DFT results

Within PET-OMat-S (machine-learned potential), B2 Co1 Ni1 (Pmc2$_{1}$) is found to have a volume of 7.9 Å³/atom.
V (Im-3m) was studied in MEAM (force field), where its volume equals 13.9 Å³/atom. Measurements on V (Im-3m) find a volume of 13.85 Å³/atom (diffraction).
Within EAM (force field), Ag2 Au3 (Immm) is found to have a volume of 16.9 Å³/atom.
Within DFT (r2SCAN), YIn2AlN4 (Pmm2) is found to have a volume of 12.2 Å³/atom.
Zn2TeSe (Cm) was studied in DFT (r2SCAN), where its volume equals 25.5 Å³/atom.
Within CHGNet 0.3.0 (machine-learned potential), ReO3-type MoO$_{3}$ (Pm-3m) is found to have a volume of 14.2 Å³/atom. Measurements on MoO3 (Pnma) find a volume of 12.69 Å³/atom (diffraction).
Within DFT (PBE), Mo1 Ni1 P2 (P6$_{3}$/mmc) is found to have a volume of 13.6 Å³/atom.
Within MACE-MPA-0+D3(BJ) (machine-learned potential), Ba2 O6 Ti1 Zr1 (P4/mmm) is found to have a volume of 14.0 Å³/atom.
Within PBE+D3(BJ), Hf1 S1 Se3 Ta1 (Cm) is found to have a volume of 21.8 Å³/atom.
Within DFT (PBEsol), WTiNbVO8 (Pm) is found to have a volume of 10.8 Å³/atom.
Within DFT (PBE), Co2 Cu11 Ni1 Pt2 (I4/mmm) is found to have a volume of 12.3 Å³/atom.
ordered SnSe$_{0.75}$S$_{0.25}$ (Pm-3m) was studied in PET-MAD-S 1.6 (machine-learned potential), where its volume equals 26.8 Å³/atom.
Ce1 Na2 Se4 Y1 (C2/m) was studied in DFT (PBEsol), where its volume equals 25.8 Å³/atom.
Ge2Sn3Si3 (R3m) was studied in DFT (PBEsol), where its volume equals 25.9 Å³/atom.
Pt3 Rh1 (Pm-3m) was studied in DFT (r2SCAN), where its volume equals 14.9 Å³/atom.
4Hc-TaSe$_{2}$ was studied in PBE+D3(BJ), where its volume equals 21.1 Å³/atom. Measurements on it find a volume of 21.75 Å³/atom (diffraction).